Computed values

Compound	Space group	System	Theory	Remark	Result	experimental value
PtCuAsS2	No. 36	-	optB88-vdW	doubtful	N(E) within ~0.2 eV of EF 0.089 states/eV per atom	-
Si2CGe	No. 160	-0.5% isotropic strain within the (0001) plane	GFN1-xTB (tight binding)	-	N(E) within ~0.2 eV of EF 0.132 states/eV per atom	-
fcc beryllium	-	-	r²SCAN	-	N(E) within ~0.2 eV of EF 0.072 states/eV per atom	-
MnFe2Au	Pmm2	-	r²SCAN	not the ground state	N(E) within ~0.2 eV of EF 0.543 states/eV per atom; mean carrier speed at the Fermi energy 4.703 10⁵ m/s; spin polarisation in the vicinity of the Fermi level -44.76 %; maximum local spin moment 3.782 Bohr magnetons	-
Sr2RuSnO6	I4/m	+4.5% uniaxial strain along [110], other dimensions held	PBE	-	N(E) within ~0.2 eV of EF 0.403 states/eV per atom; spin polarisation in the vicinity of the Fermi level -99.02 %; maximum local spin moment 1.368 Bohr magnetons	-
simple cubic bismuth	No. 221	-	PBE+D3(BJ)	-	N(E) within ~0.2 eV of EF 0.545 states/eV per atom; mean carrier speed at the Fermi energy 17.42 10⁵ m/s	-
GaAlNAs	No. 25	-	revPBE	-	N(E) within ~0.2 eV of EF 0.153 states/eV per atom; mean carrier speed at the Fermi energy 4.570 10⁵ m/s	-
L12 Ni3Fe	No. 221	-	WC	-	N(E) within ~0.2 eV of EF 0.739 states/eV per atom; spin polarisation in the vicinity of the Fermi level -57.24 %; maximum local spin moment 2.802 Bohr magnetons	ordered moment 2.75 μB (for Fe, neutron diffraction)
PbSiGe2	No. 115	constrained to the SnSiGe2 lattice	LDA	-	N(E) within ~0.2 eV of EF 0.084 states/eV per atom	-
B2 LiPd	-	-	r²SCAN	-	N(E) within ~0.2 eV of EF 0.287 states/eV per atom; mean carrier speed at the Fermi energy 8.435 10⁵ m/s	-
InBSb2	No. 156	pressure: 3 GPa	r²SCAN+SOC	-	N(E) within ~0.2 eV of EF 0.203 states/eV per atom; mean carrier speed at the Fermi energy 4.793 10⁵ m/s	-
CoNi3Al4	No. 166	-	PBE	-	N(E) within ~0.2 eV of EF 0.491 states/eV per atom	-
CsCl-type AgCd	-	-	LDA	-	N(E) within ~0.2 eV of EF 0.241 states/eV per atom	-
CdSnS2	P4mm	at 0.5 GPa	RPBE	doubtful	N(E) within ~0.2 eV of EF 0.121 states/eV per atom	-
Zr5C2N3	R-3m	-	LAK	-	N(E) within ~0.2 eV of EF 0.239 states/eV per atom	-
AlCu	No. 221	initial space group P4/mmm	r²SCAN	-	N(E) within ~0.2 eV of EF 0.290 states/eV per atom; mean carrier speed at the Fermi energy 9.108 10⁵ m/s; total energy with respect to the CsCl structure type 0.00 meV per atom	-
TaCrC2	No. 166	-	rSCAN	-	N(E) within ~0.2 eV of EF 0.355 states/eV per atom; mean carrier speed at the Fermi energy 5.088 10⁵ m/s; spin polarisation in the vicinity of the Fermi level 29.84 %; maximum local spin moment 2.332 Bohr magnetons	-
PtTe	No. 166	+1% isotropic strain within the (0001) plane	r²SCAN	-	N(E) within ~0.2 eV of EF 0.466 states/eV per atom; mean carrier speed at the Fermi energy 8.021 10⁵ m/s	-
InLiO	No. 123	-	PBE	-	N(E) within ~0.2 eV of EF 0.159 states/eV per atom; mean carrier speed at the Fermi energy 7.544 10⁵ m/s	-
Au3Ag3Sn2	Pmm2	-	PBEsol+D3(BJ)	doubtful	N(E) within ~0.2 eV of EF 0.310 states/eV per atom	-
ScTaGa2As2	No. 22	-	AM05	-	N(E) within ~0.2 eV of EF 0.397 states/eV per atom	-
Ti2PdCoSi4	Pm	-	PBEsol	-	N(E) within ~0.2 eV of EF 0.369 states/eV per atom	-
NbWS3Se	No. 156	uniaxially strained by +1% along [11-20]	GFN1-xTB (tight binding)	-	N(E) within ~0.2 eV of EF 0.776 states/eV per atom; total energy per atom referenced to zero strain 0.795 meV per atom; uniaxial stress (+ tensile, − compressive) 1.390 GPa	-
Ag2Sn3	P-3m1	-3% uniaxial strain along [11-20]	LDA	-	N(E) within ~0.2 eV of EF 0.446 states/eV per atom	-
MnRh	Pm-3m	-	SCAN	doubtful	N(E) within ~0.2 eV of EF 0.783 states/eV per atom; mean carrier speed at the Fermi energy 4.171 10⁵ m/s	-
V3Fe3Co2	P-4m2	-0.5% biaxial strain in the (001) plane	LDA	-	N(E) within ~0.2 eV of EF 1.155 states/eV per atom; spin polarisation in the vicinity of the Fermi level -12.65 %; maximum local spin moment 2.002 Bohr magnetons; total energy per atom referenced to zero strain 0.590 meV per atom; mean biaxial stress (tension positive) -1.395 GPa	-
PdAuSn2	No. 164	under uniaxial strain of +2% in the [0001] direction, other dimensions fixed	PBEsol	-	N(E) within ~0.2 eV of EF 0.338 states/eV per atom; mean carrier speed at the Fermi energy 9.811 10⁵ m/s; total energy per atom referenced to zero strain 3.910 meV per atom; uniaxial stress (+ tensile, − compressive) 3.109 GPa	-
InGa2As2Bi	No. 156	constrained to the InGa2Sb2Bi lattice	PBEsol	-	N(E) within ~0.2 eV of EF 0.120 states/eV per atom	-
LaNiInGa	No. 65	-	rSCAN	-	N(E) within ~0.2 eV of EF 0.668 states/eV per atom	-
Ti2VCo3	No. 156	pressure: 6 GPa	PBE	-	N(E) within ~0.2 eV of EF 1.195 states/eV per atom; spin polarisation in the vicinity of the Fermi level -11.50 %; maximum local spin moment 0.855 Bohr magnetons	-
In3AgSn	No. 8	-	PBEsol	-	N(E) within ~0.2 eV of EF 0.415 states/eV per atom	-
rock salt zinc selenide	-	-	PBEsol	-	N(E) within ~0.2 eV of EF 0.220 states/eV per atom; mean carrier speed at the Fermi energy 4.815 10⁵ m/s; total energy per atom referenced to the zinc-blende (B3) structure 156.2 meV per atom	-